Calculated properties

At the optB88-vdW level, ZnTe in F-43m shows a bulk modulus K of 45 GPa. Experimentally, ZnTe (F-43m) has a bulk modulus of 50.6 GPa (zinc blende (ZnTe-I), powder, high-pressure XRD).